Simulation summary

* rhombohedral In3Al2PSb4 (#160): r2SCAN+SOC average volume per atom 31 Å^3/atom
* tetragonal Ca3Al2O6 (#139), at a pressure of 6 GPa: DFT-LDA average volume per atom 11 Å^3/atom [lab value: Ca3Al2O6 (Pm-3m) at ambient pressure: volume = 13.43 Å³/atom (diffraction)]
* tetragonal YScAg (#107): SevenNet-l3i5 (machine-learned potential) average volume per atom 25 Å^3/atom
* tetragonal Be2SnSiP4 (#82), +1% biaxial strain parallel to (001): vdW-DF3-opt1 average volume per atom 18 Å^3/atom
* tetragonal Ca5Se4Te (#87): DFT (PBEsol) average volume per atom 26 Å^3/atom
* monoclinic NaAgO2 (#15): SevenNet-l3i5 (machine-learned potential) average volume per atom 16 Å^3/atom
* cubic ScAlRh2 (#225): MS2 average volume per atom 15 Å^3/atom
* monoclinic Cs3KAu2P2 (#6): PBEsol+D3(BJ) average volume per atom 30 Å^3/atom
* trigonal MgLaNi2Bi2 (#164): DFT-LDA average volume per atom 21 Å^3/atom
* rhombohedral NaLi2MoF6 (#148), uniaxial strain ∥ [0001]: +1.5%: LC-ωPBE average volume per atom 12 Å^3/atom
* NbVAu2 (P4/mmm), -0.75% biaxial strain in the (110) plane: PET-OMat-S (machine-learned potential) average volume per atom 17 Å^3/atom
* rhombohedral CaYIrRh3 (#160): vdW-DF-cx average volume per atom 17 Å^3/atom